DFT results

1. orthorhombic IrSi: HSEsol cell volume per atom 13.7 Å³ per atom [experimental value: volume 13.99 Å³/atom (diffraction)]
2. ordered Si0.5Ge0.5S2 [Pc, No. 7], 2/2 SL: DFT-r2SCAN cell volume per atom 23.2 Å³ per atom
3. NbTaAl [P63/mmc]: DFT-r2SCAN electronic density of states near the Fermi level (within about 0.4 eV) 0.661 states/eV per atom
4. Hf2RuRh [P4/mmm], 1 + 1 superlattice: DFT-r2SCAN electronic density of states near the Fermi level (within about 0.4 eV) 0.639 states/eV per atom
5. HfTiRhAu3 [P4mm, No. 99], 1/1 SL: PET-OMat-S (machine-learned potential) ΔHf -0.62 eV/atom
6. Nb2Mo2C3 [R3m, No. 160], 4/4 SL: PET-OMAD-S (machine-learned potential) GH 105.2 GPa, aggregate Young's modulus Y (VRH) 277.1 GPa, ν_VRH 0.317, aggregate compressional wave velocity VP 6.837 km/s, aggregate shear-wave velocity VS 3.537 km/s, θD from the mean sound velocity 519.6 K
7. VSe2H, 2D form: HISS conduction band minimum below the vacuum level 3.98 eV
8. MoWAg2CuAl3 [Pm, No. 6], 2/2 SL: DFT-HSE06 ΔHf 0.23 eV/atom
9. CaCo2Ga2 [Fddd]: DFT-r2SCAN density 5.819 g/cm3, average distance from each atom to its closest neighbor 2.451 Å, lattice constant a 5.434 Å, length of lattice vector b 9.927 Å, cell length c 12.59 Å, average bond length from Ca to its 18 closest atoms 3.269 Å
10. Fe6RuIr [P-3m1, No. 164], 2/2 SL: DFT-r2SCAN density 11.92 g/cm3, average distance from each atom to its closest neighbor 2.433 Å, lattice constant a 5.050 Å, cell length c 7.926 Å, average bond length from Ir to its 12 closest atoms 2.514 Å, average bond length from Ru to its 12 closest atoms 2.508 Å
11. Ir3Ni2 [R-3m, No. 166]: DFT-PBEsol cell volume per atom 12.8 Å³ per atom
12. Cr2Co2SiGe [P-6m2, No. 187], 3/3 SL: DFT-PBEsol density 7.794 g/cm3, average distance from each atom to its closest neighbor 2.361 Å, lattice constant a 4.004 Å, cell length c 14.85 Å, average bond length from Ge to its 11 closest atoms 2.530 Å, average bond length from Si to its 11 closest atoms 2.492 Å